First-principles data

* LaLu2Ga2 in Fmmm: vdW-DF-C09 calculated Eg 0.00 eV
* alane (AlH₃) in Immm, No. 71: HSE12s calculated Eg (direct) 3.532 eV [observed: AlH3 (R-3c): optical gap 3.72 eV (powder, UV-vis diffuse reflectance absorption edge)]
* NbV₄B₄ in I4/m, No. 87: PET-OMat-S (machine-learned potential) lowest optical phonon frequency at Γ (imaginary shown as negative) 171.6 cm^-1
* MgSnPBi in I212121: DFT-HSE06 calculated Eg 0.45 eV